Computed values

When 1T-NiTe2 (space group P-3m1) is calculated with RPBE, the site-resolved spin magnetic moment of Ni is 0.00 μB. We ran PBE0 on Ni3V2O8 (space group Cmce) and found that its site-resolved spin magnetic moment of Ni is 1.70 μB. Measurements on Ni3V2O8 (Cmce) find an ordered moment of 2.4 μB (single crystal, for Ni, 0.1 K, single-crystal neutron diffraction). When L21-AlTiNi2 is calculated with r²SCAN+D3, the site-resolved spin magnetic moment of Ni is 0.00 μB. When C16 Zr2Ni (space group I4/mcm) is calculated with HSE, the site-resolved spin magnetic moment of Ni is 0.24 μB. We ran r²SCAN+U on NiSO4·H2O (space group C2/c) and found that its site-resolved spin magnetic moment of Ni is 1.73 μB. When Ni12LaB6 (space group Cmc21) is calculated with r²SCAN+rVV10, the site-resolved spin magnetic moment of Ni is 0.00 μB. We ran revPBE on CdCl2-type NiCl2 (space group R-3m) (remark: it relaxed far from the starting structure) and found that its site-resolved spin magnetic moment of Ni is 1.50 μB. In experiments on it, the ordered moment is 2.11 μB (CdCl2 type, for Ni). We ran revPBE+D3 on NiO (space group Fm-3m) (remark: D3 may have made this false) and found that its site-resolved spin magnetic moment of Ni is 1.38 μB. Experimentally, it has an ordered moment of 1.9 μB (for Ni). When full-Heusler InTiNi2 is calculated with optB88-vdW, the site-resolved spin magnetic moment of Ni is 0.00 μB and the site-resolved spin magnetic moment of Ti is 0.00 μB. We ran r²SCAN on pyrite-type NiSe2 (space group Pa-3) and found that its site-resolved spin magnetic moment of Ni is 1.23 μB. When LiNiPO4 (space group Pnma) is calculated with r²SCAN, the site-resolved spin magnetic moment of Ni is 1.67 μB. Experiment gives it an ordered moment of 2.2 μB (for Ni, give or take 0.2, at 5 K, by neutron diffraction, on a single crystal). We ran r²SCANh on perovskite KNiF3 (space group Pm-3m) and found that its site-resolved spin magnetic moment of Ni is 1.73 μB. Experimentally, it has an ordered moment of 2.2 μB (perovskite, for Ni). When Ni (space group Fm-3m) is calculated with PBE+D3, the site-resolved spin magnetic moment of Ni is 0.67 μB. Experimentally, it has an ordered moment of 0.62 μB (for Ni, neutron scattering). When La4Ni3O10 (space group Cmce) is calculated with HSEsol, the site-resolved spin magnetic moment of Ni is 1.43 μB. When columbite-type Nb2NiO6 (cell and ions relaxed in r2SCAN+U) is calculated with PBEsol with its own U and V, the site-resolved spin magnetic moment of Ni is 1.72 μB. We ran MS2 on alpha-NiS and found that its site-resolved spin magnetic moment of Ni is 1.28 μB. In the lab, NiS (P63/mmc) shows an ordered moment of 1.7 μB (NiAs type, for Ni, low-temperature phase, approximate). We ran MS2 on nickelphosphide (Ni3P) and found that its site-resolved spin magnetic moment of Ni is 0.00 μB. When monoclinic WNiO4 is calculated with r²SCAN, the site-resolved spin magnetic moment of Ni is 1.64 μB. Measurements on it find an ordered moment of 2.25 μB (for Ni, by neutron diffraction, on a single crystal). When CaCu5-type Ni5La is calculated with revPBE, the site-resolved spin magnetic moment of Ni is 0.39 μB. We ran r²SCAN with its own U and V on Mo3Ni2O8 (space group P63mc) (cell and ions relaxed in r2SCAN+U) and found that its site-resolved spin magnetic moment of Ni is 1.76 μB. When it is measured, the ordered moment is 1.1 μB (hexagonal, polar honeycomb M2Mo3O8 type, single crystal, for Ni, 2 K, single-crystal neutron diffraction). We ran r²SCAN+D3 on calcite-type NiCO3 (remark: D3 may have made this false) and found that its site-resolved spin magnetic moment of Ni is 1.67 μB. Experimentally, NiCO3 (R-3c) has an ordered moment of 1.9 μB (for Ni, at 4.5 K, by neutron diffraction, on a powder). When Ni3TeO6 (space group R3) is calculated with optB86b-vdW, the site-resolved spin magnetic moment of Ni is 1.47 μB. Measurements on it find an ordered moment of 2.03 μB (for Ni, neutron powder diffraction). We ran vdW-DF2 on Ni2SiO4 (space group Fd-3m) and found that its site-resolved spin magnetic moment of Ni is 1.57 μB. Experiment gives Ni2SiO4 (Pnma) an ordered moment of 2.08 μB (for Ni, the larger of two sites' moments, at 2 K, by neutron diffraction, on a powder). We ran r²SCAN+rVV10 on L21 InMnNi2 and found that its site-resolved spin magnetic moment of Ni is 0.52 μB and its site-resolved spin magnetic moment of Mn is 3.82 μB. Experiment gives it an ordered moment of 0.2 μB (for Ni, 50 K, neutron powder diffraction) and an ordered moment of 3.7 μB (for Mn, 15 K, XMCD).